Computed values

AuCuGa2O4 (gold copper gallium oxide) in P-6m2 / GGA-PBEsol / compression modulus 172 GPa
CdSr2O2Br2 in C2/m / GGA-PBEsol / lowest optical phonon frequency at Γ (imaginary shown as negative) 60.57 cm⁻¹ / mean clamped-ion dielectric constant 3.967 / directionally averaged long-wavelength refractive index 1.992
Rb4RuO4 (rubidium ruthenium oxide) in C2/m / GGA-PBEsol / compression modulus 29 GPa
intermetallic LiLuNiSn in F-43m, biaxially strained by +2% in the (001) plane / r²SCAN / volume per atom 17.0 A^3/atom
Ta2Co3Cu in R-3m / SevenNet-l3i5 (machine-learned potential) / formation enthalpy -0.17 eV atom⁻¹
Ga3AlBAs5 in Imm2 / HISS / theoretical direct band gap 1.569 eV
NaKSe6At2 in R3 / r²SCAN / mean clamped-ion dielectric constant 6.566 / directionally averaged long-wavelength refractive index 2.562
Zn2Li2RbCsO4 in C222 / SevenNet-l3i5+D3(BJ) (machine-learned potential) / elastic-constant Debye temperature TD 317.5 K
BaKAuF6 (barium potassium gold fluoride) in C2, lattice parameters set to BaAgAuF6 values / HSE06 (remark: doubtful: this method may have relaxed the cell to another structure than the given one; without LO-TO splitting) / highest optical phonon frequency at Γ 647 cm⁻¹
Ga4HgP4S in R3m / GGA-PBEsol / orientationally averaged effective hole mass (harmonic average) 0.206 m0 / shear modulus (VRH average) 43.98 GPa / Young's modulus (Voigt–Reuss–Hill average) 111.5 GPa / C11 142.4 GPa / C12 46.56 GPa
TiW5Sb2 (titanium tungsten antimonide) in P-4m2 / optB86b-vdW / formation enthalpy 0.25 eV atom⁻¹
wurtzite GaN in P63mc / HISS / theoretical energy gap 4.05 eV; vs expt.: band gap = 3.39 eV (wurtzite, 298 K)
white phosphorus in P-1, under an applied pressure of 1 GPa / r2SCAN+D3(BJ) / volume per atom 23.9 A^3/atom; vs expt.: P (P-1) at ambient pressure: volume = 26.47 Å³/atom (158 K, diffraction)
Na4BrCl3 in Pm-3m / HSE06+BSE / binding energy Eb of the lowest-energy direct exciton 0.794 eV / lowest bright exciton energy 5.304 eV / refractive index n at 589 nm with electron-hole interaction 1.796
GaIn5AsPSb4 in Cm / GGA-PBEsol / shear modulus (VRH average) 23.85 GPa / Young's modulus (Voigt–Reuss–Hill average) 61.47 GPa / Γ-point frequency of the computational cell's topmost phonon branch 291.7 cm⁻¹ / ΔE_mix vs. Cm In5GaAs2Sb4 and Cm In5GaP2Sb4 0.033 meV per atom / Hill-averaged Poisson ratio 0.289 / empirically estimated Vickers hardness 3.601 GPa
SnPb2CGe2 in I-4m2, +3.6% shear strain between [001] and [110] / r²SCAN / N(E) within ~0.2 eV of EF 0.236 states/eV per atom / elastic strain energy 3.871 meV per atom / stress in shear 1.300 GPa
intermetallic AgSn2 in R-3m / HSE06 / N(E) within ~0.2 eV of EF 0.492 states/eV per atom
WSSe in R3m / LDA / volume per atom 18.2 A^3/atom
CoPt3 in C2/m / MEAM (force field) (remark: without LO-TO splitting) / highest optical phonon frequency at Γ 199 cm⁻¹
intermetallic CrMo2Co6Zn3 in Cmmm / r²SCAN / formation enthalpy 0.15 eV atom⁻¹
intermetallic NiCuGa in Amm2 / SevenNet-l3i5 (machine-learned potential) / volume per atom 14.4 A^3/atom
Cu2GaAlS4 (copper gallium aluminum sulfide) in I-42m / MACE-MPA-0 (machine-learned potential) / formation enthalpy -0.69 eV atom⁻¹
intermetallic Ni6Ga4AlSn in I4/mmm / GGA-PBEsol / compression modulus 169 GPa
MgB2GeO6 in R-3, biaxially strained by +3% in the (11-20) plane / GGA-PBEsol (remark: without LO-TO splitting) / highest optical phonon frequency at Γ 1224 cm⁻¹